| Formula | Symmetry | System | expt. | Method | Remark | Theoretical smallest direct gap [eV] |
|---|---|---|---|---|---|---|
| (100)-oriented LiNaC2 surface | Imm2 | 6.1 Å slab | - | HSE06@PBE | - | 4.495 |
| (11-20)-oriented HgCdSeTe surface | P3m1 | 11.4 Å slab | - | HSEsol | - | 1.451 |
| Sn3GeSe8 | P-3m1 | - | - | optB86b-vdW | doubtful: the gap is so narrow that the bands may be crossed or inverted | 0.331 |
| InN | F-43m | (110) surface, 8.9 Å film | bulk InN (zincblende, F-43m): band gap = 0.61 eV (direct) | WC | - | 0.460 |
| (010)-oriented AlIn2P3 surface | Cc | 10.5 Å slab | - | GGA-PBEsol | - | 1.475 |
| TiRuTe | F-43m | (110) surface, 10.7 Å film | - | HSE | - | 0.880 |
| (100)-oriented GaPO4 surface | I-4 | 7.4 Å slab | bulk GaPO4 (P3121): band gap = 7.1 eV | HSE06@PBE | - | 5.062 |
| MoWS4 | Cm | sheet, 2 ML | bulk Mo0.5W0.5S2 (alloy, 2H, P63/mmc): smallest direct gap = 1.94 eV (80 K, reflectance spectroscopy) | PBE+D3(BJ) | - | 1.545 |